DFT results

1. C3H6N8 in P-1, at 2 GPa: LDA V/N 7 A^3/atom; vs experiment: C3H6N8 (P-1) at ambient pressure: volume = 8.57 Å³/atom (150 K, diffraction)
2. Mg4MnSe4Te in I-4: TM (remark: doubtful: it includes the strain energy of another functional's geometry) formation energy from the elements -1.0 eV atom⁻¹
3. dihafnium silicide in I4/mcm, uniaxial strain ∥ [100]: -1.5%: OFR2 V/N 18 A^3/atom
4. GeAsSe in Pnna, uniaxial strain ∥ [100]: +4.5%: PET-MAD-S 1.6+D3(BJ) (machine-learned potential) V/N 26 A^3/atom; vs experiment: unstrained GeAsSe (Pnna): volume = 24.94 Å³/atom (diffraction)
5. C4H8N3O4As in P1, at 1 GPa: r2SCAN+D3(BJ) (remark: doubtful) hole effective mass (harmonic mean over directions) 4.918 m₀
6. Mg2Ni10As3P in C2, -1.5% biaxial strain in the (010) plane: HSEsol calculated E_gap 0.0 eV
7. Mn2Pd3Ag4Au2 in C2/m, magnetic ordering: ferromagnetic: r2SCAN length of lattice vector a 8.878 Å, b 4.021 Å, cell length c 10.43 Å, mass density 11.67 g cm⁻³, mean distance to the closest neighbouring atom 2.793 Å, interaxial angle β in the conventional cell 106.5 °
8. UReB3 in P6_3/mmc, uniaxial strain ∥ [11-20]: +2.4%: optB86b-vdW V/N 11 A^3/atom; vs experiment: unstrained UReB3 (P63/mmc): volume = 11.40 Å³/atom (diffraction)
9. Cr2AuSe4 in Fd-3m: N12 net spin moment 0.7 μB per atom
10. Pd2Sn3 in P-3m1: MACE-MPA-0 (machine-learned potential) bulk modulus 74 GPa
11. LiMgPdSn-type MnFeCoGa: LDA calculated E_gap 0.0 eV
12. CrCo5 in P4/mmm: MEAM (force field) (remark: without LO-TO splitting) highest-frequency Γ mode without LO–TO splitting 240 1/cm
13. Hf2TiN in Cmmm: PET-MAD-S 1.6 (machine-learned potential) (remark: without LO-TO splitting) highest-frequency Γ mode without LO–TO splitting 637 1/cm
14. C10H8As3O6Ta in C2: HSE06+D3 calculated E_gap 2.7 eV
15. MgV2B6 in P6/mmm: HSE03 calculated E_gap 0.0 eV
16. Au2AgCu2In in P3m1: SevenNet-0 (machine-learned potential) formation energy from the elements 0.0 eV atom⁻¹
17. ZrPo in P6_3/mmc, uniaxial strain ∥ [1-100]: +1%: MS1 near-Fermi-level density of states (DOS, window half-width ≈ 0.2 eV) 0.309 states/eV per atom, strain energy per atom 0.594 meV/atom, longitudinal stress in uniaxial tension (+) or compression (−) 0.835 GPa
18. Hf6CoTe2 in P-62m: PET-OMat-S (machine-learned potential) lowest optical phonon frequency at Γ (imaginary shown as negative) 46.46 1/cm
19. Ge6Si5C3 in Cm, +1% uniaxial strain along [001]: r2SCAN V/N 17 A^3/atom
20. As2S7 in P-1: PET-OMAD-S+D3(BJ) (machine-learned potential) Hill shear modulus 14.49 GPa, Young's modulus E in the Hill approximation 36.48 GPa, isotropic Poisson ratio (VRH) 0.259
21. krypton in P6_3/mmc, 4 GPa: rev-vdW-DF2 hole effective mass (harmonic mean over directions) 1.218 m₀
22. carborundum in P3m1, +2% equibiaxial strain in (11-20): r2SCAN50 calculated Eg (direct) 6.467 eV; vs experiment: unstrained SiC (3C, F-43m): smallest direct gap = 5.8 eV (X5v-X1c critical point transition, assigned with band calculation, reflectivity)
23. BaSrTi2Sn4O12 in I4mm, +1% equibiaxial strain in (001): MVS calculated Eg (direct) 1.961 eV
24. thallium(I) hexafluoroantimonate in R-3: HSE06+BSE binding energy of the first direct exciton 1.821 eV, photon energy of the first optically allowed exciton resonance 3.860 eV, index of refraction n at a wavelength of 589 nm accounting for electron-hole attraction 1.744